First-principles data

- Li2Bi2O2SSe (P4mm, #99): HSE06+D3 theoretical E_gap 2.16 eV
- Y2Ni2O7 (Fd-3m, #227): DFT (r2SCAN) incompressibility 208 GPa
- insizwaite (PtBi2): DFT-PBEsol cell volume per atom 25.3 Å³/atom; vs experimental value: volume = 25.08 Å³/atom (diffraction)
- Sc5Ge3 (P6_3/mcm, #193), (0001)-plane biaxial strain: +1.5%: DFT (r2SCAN) E_strained − E_unstrained 6.704 meV atom⁻¹, mean in-plane stress (negative in compression) 3.461 GPa